LaClAt2 (R3m, no. 160) by vdW-DF2 => hole effective mass (harmonic mean over directions) 0.572 m_0
C5H6N2O5 (P-1, no. 2), -1.2% (001) biaxial strain by rVV10 => hole effective mass (harmonic mean over directions) 2.233 m_0, total energy per atom referenced to zero strain 0.314 meV atom⁻¹, mean in-plane stress σ_∥ (positive = tensile) -0.435 GPa
InZnPTe (R3m, no. 160) by optPBE-vdW (remark: doubtful: the gap is so narrow that the bands may be inverted) => hole effective mass (harmonic mean over directions) 0.095 m_0
Zn3BeSe4 (P-43m, no. 215), uniaxially strained by +3% along [001] by GGA-PBEsol => hole effective mass (harmonic mean over directions) 0.304 m_0, total energy per atom referenced to zero strain 3.596 meV atom⁻¹, σ_uniaxial (tensile > 0) 1.885 GPa
ZrS3 (Cmcm), at 1.5 GPa by GFN1-xTB (tight binding) (remark: doubtful: it relaxed to a cell whose proportions differ from the given one's by over 8%) => hole effective mass (harmonic mean over directions) 1.940 m_0; vs measured: ZrS3 (P21/m) at ambient pressure: hole mass = 0.87 m_e (along b, nano-ARPES)
Ca2HgO2I2 (C2/m) by MGGAC => hole effective mass (harmonic mean over directions) 0.940 m_0
Mg2CdI6 (C2/m), at 2 GPa by rev-vdW-DF2 (remark: doubtful) => hole effective mass (harmonic mean over directions) 0.850 m_0
CdBa4O5 (I4/m, no. 87) by SCAN+rVV10 (remark: doubtful) => hole effective mass (harmonic mean over directions) 2.431 m_0
C4H12Br4FeAs (F-43m, no. 216), 2 GPa by HSEsol => hole effective mass (harmonic mean over directions) 0.850 m_0, largest atomic spin magnetic moment 3.961 Bohr magnetons
PbGeTeO6 (P-6c2, no. 188) by GGA-PBEsol => hole effective mass (harmonic mean over directions) 0.726 m_0, shear modulus (VRH average) 44.96 GPa, isotropic Young's modulus in the Voigt–Reuss–Hill (VRH) scheme 118.9 GPa, second-order elastic constant C11 231.2 GPa, second-order elastic constant C12 120.1 GPa
C4H4S2 (P2_1, no. 4) by LDA (remark: doubtful) => hole effective mass (harmonic mean over directions) 3.563 m_0
Sc2SrS4 (I422, no. 97), lattice fixed to that of SrAl2S4 by GGA-PBEsol => hole effective mass (harmonic mean over directions) 1.848 m_0, second-order elastic constant C11 71.23 GPa, second-order elastic constant C12 13.02 GPa, second-order elastic constant C13 35.60 GPa, second-order elastic constant C33 158.2 GPa
YNiSb (F-43m), +0.8% biaxial strain in the (001) plane by r²SCAN => hole effective mass (harmonic mean over directions) 0.229 m_0, total energy per atom referenced to zero strain 1.807 meV atom⁻¹, mean in-plane stress σ_∥ (positive = tensile) 1.780 GPa
C7H6As2 (P21), on the lattice of C7H6P2 by HSE06+D3 (remark: doubtful) => hole effective mass (harmonic mean over directions) 2.036 m_0
CdSiP2 (I-42d), -0.75% biaxial strain in the (001) plane by OFR2 => hole effective mass (harmonic mean over directions) 0.292 m_0, total energy per atom referenced to zero strain 0.838 meV atom⁻¹, mean in-plane stress σ_∥ (positive = tensile) -0.783 GPa; vs measured: unstrained CdSiP2 (chalcopyrite, I-42d): hole mass = 0.7 m_e
ordered CdS0.5Se0.5 (P3m1, no. 156), [11-20], [1-100] shear strain component = +1.12% by r²SCAN => hole effective mass (harmonic mean over directions) 0.355 m_0, total energy per atom referenced to zero strain 0.171 meV atom⁻¹, shear stress component 0.169 GPa
CO2 (P6_222, no. 180) by r²SCAN (remark: doubtful) => hole effective mass (harmonic mean over directions) 1.736 m_0
CaBaNH (P6_3mc, no. 186), +2.4% strain along [0001], no Poisson relaxation by GGA-PBEsol (remark: doubtful: two programs disagree under PBEsol) => hole effective mass (harmonic mean over directions) 1.724 m_0
VLaS4 (I4_1/a, no. 88) by r²SCAN => hole effective mass (harmonic mean over directions) 1.555 m_0, shear modulus (VRH average) 17.31 GPa, isotropic Young's modulus in the Voigt–Reuss–Hill (VRH) scheme 47.65 GPa, second-order elastic constant C11 92.00 GPa, second-order elastic constant C12 52.84 GPa
ScSeF (P63mc) by HSE12 (remark: doubtful) => hole effective mass (harmonic mean over directions) 2.737 m_0
MgCdZn2O4 (Pm) by GGA-PBEsol => hole effective mass (harmonic mean over directions) 0.515 m_0, shear modulus (VRH average) 33.38 GPa, isotropic Young's modulus in the Voigt–Reuss–Hill (VRH) scheme 91.98 GPa, Hill-averaged Poisson ratio 0.378, polycrystalline longitudinal elastic wave velocity v_l 5.635 km/s
ordered GaSe0.75S0.25 (P6_3mc, no. 186), uniaxially strained by -1.2% along [1-100] by r²SCAN+D3(BJ) => hole effective mass (harmonic mean over directions) 0.363 m_0, total energy per atom referenced to zero strain 1.129 meV atom⁻¹, σ_uniaxial (tensile > 0) -1.212 GPa
C3H3BrN2Se3 (P21/m) by r²SCAN+D3(BJ) => hole effective mass (harmonic mean over directions) 2.169 m_0
Ag2SiS3 (P2_1/c, no. 14), +3% (001) biaxial strain, out-of-plane dimension fixed by r²SCAN => hole effective mass (harmonic mean over directions) 1.241 m_0, total energy per atom referenced to zero strain 9.302 meV atom⁻¹, mean in-plane stress σ_∥ (positive = tensile) 1.336 GPa
ScSiO (R-3m), on the lattice of YSiO by mBJ => hole effective mass (harmonic mean over directions) 1.333 m_0, median optical excitation energy 3.250 eV
C9H11ClN2O (P-1, no. 2), 1 GPa by rVV10 (remark: doubtful) => hole effective mass (harmonic mean over directions) 1.673 m_0
HgMg2S2Se (P3m1) by GGA-PBEsol => hole effective mass (harmonic mean over directions) 0.246 m_0, shear modulus (VRH average) 15.83 GPa, isotropic Young's modulus in the Voigt–Reuss–Hill (VRH) scheme 43.28 GPa, second-order elastic constant C11 81.92 GPa, second-order elastic constant C12 43.94 GPa
wurtzite BeSe by WC => hole effective mass (harmonic mean over directions) 0.440 m_0
BaBiSe2F (P4/nmm), +1% uniaxial strain along [110] by r²SCAN (remark: doubtful: two programs disagree under PBEsol) => hole effective mass (harmonic mean over directions) 0.354 m_0
CaPAsO6 (P312, no. 149), lattice fixed to that of CaSbAsO6 by revTPSS (remark: doubtful) => hole effective mass (harmonic mean over directions) 4.389 m_0
Al3N2As (Cmc2_1, no. 36), +2.25% (001) biaxial strain, out-of-plane dimension fixed by LDA => hole effective mass (harmonic mean over directions) 1.008 m_0
ordered SnSe0.5Te0.5 (Cm, no. 8), uniaxially strained by -0.5% along [100] by r²SCAN+rVV10 => hole effective mass (harmonic mean over directions) 0.159 m_0, total energy per atom referenced to zero strain 0.134 meV atom⁻¹, σ_uniaxial (tensile > 0) -0.264 GPa